Computed values

r2SCAN predicts that AlP (space group Pm-3n) has a net moment of 0.0 μB/atom.
r2SCAN gives Sr2ZnWO6 (space group I4/m) a volume of 12 Å³/atom. As measured, Sr2ZnWO6 (Fm-3m) has a volume of 12.59 Å³/atom (diffraction).
PBE predicts that Fe3NiN (space group P4/mmm) has a net moment of 1.6 μB/atom. In experiments on Fe3NiN (Pm-3m), the saturation moment per atom is 1.43 μB (powder).
r2SCAN predicts that GdNiC₂ (space group Amm2) has a density of 8.02 g/cm³, an energy above competing phases of -79 meV/atom, a cohesive energy of 6.36 eV/atom and a states at Fermi level of 0.25 per eV per atom.
r2SCAN predicts that CaCuBi (space group P6₃/mmc) has a net moment of 0.0 μB/atom.
r²SCAN+U, with Ce³⁺ and U = 5 eV predicts that CeRhSi (space group Pnma) (U: 5, valence: 3) has a band gap with the 4f electrons by r2SCAN+U of 0.00 eV.
PBE predicts that C15 EuPt₂ has a density of 15.22 g/cm³, an energy above competing phases of -188 meV/atom, a cohesive energy of 5.32 eV/atom and a states at Fermi level of 1.46 per eV per atom.
r2SCAN gives GdGaAl (space group Imm2) a calculated band gap of 0.0 eV.
r²SCAN+rVV10 gives Mn(OH)3 (space group Cc) an energy of formation of -1.4 eV/atom. Experimentally, Mn(OH)3 (phase not stated) has a formation enthalpy of -221 kcal/mol (298 K).
PBE gives Ni₂AlSi₃ (space group Pn3̄m) a volume of 14 Å³/atom.
PBE predicts that Sr2ScPaO6 (space group P21/c) has a calculated least direct gap of 3.48 eV.
derived from G₀W₀@HSE06 gives ordered Cs₀.₅Rb₀.₅H (space group R3̄m) (start: HSE06) a widening of HSE06's gap by G0W0 of 1.80 eV.
PBEsol+DMFT at 600 K gives Ac₂CoMnO₆ (space group Fm3̄m) (double counting: following, kelvin: 600) a magnetic ions' share of the states at the poorer edge of the gap by DMFT, taken as 0 if there is no gap or a wide band sets it of 30 %.
r²SCAN+rVV10 predicts that Mn₂CoH₅ (space group I4mm) has a net moment of 0.0 μB/atom.
r²SCAN+U predicts that Ca2CrSbO6 (space group P21/c) has a calculated least direct gap of 2.29 eV.
r²SCAN+U predicts that Rb2MnCl4 (space group I4/mmm) has a density of 2.93 g/cm³ and an energy above competing phases of -5 meV/atom. In the lab, it shows a density of 2.96 g/cm³ (K2NiF4 type, pycnometry).
r²SCAN+rVV10 gives CuSi₂O₅ (space group Imm2) an energy of formation of -2.4 eV/atom.
r²SCAN+U+rVV10 gives MnH₂F₄ (space group Fdd2) a largest atomic moment of 4.27 μB, a magnetisation of 0.00 T and a lead of parallel spins over the best other order of -10 meV per magnetic atom.
HSE06 predicts that Rb₂PbAs₂ (space group Ibam) has an energy of formation of -0.3 eV/atom.
r2SCAN gives CsGa3 (space group I-4m2) a volume of 26 Å³/atom. Experiment gives it a volume of 26.96 Å³/atom (diffraction).
PBE gives YbBeSi (space group P63/mmc) a net moment of 0.0 μB/atom.
PBE predicts that Hf₂OF₆ (space group I4/mmm) has a volume of 16 Å³/atom.
r²SCAN+U fit to orders predicts that CoMn₂O₆ (space group P4₂/mnm) (transition: Curie) has a Curie-Weiss temperature by the fit to orders of -212 K.
r2SCAN predicts that Zr₆PtCd (space group Pm3̄) has a density of 8.42 g/cm³, an energy above competing phases of 28 meV/atom, a cohesive energy of 5.44 eV/atom and a states at Fermi level of 1.18 per eV per atom.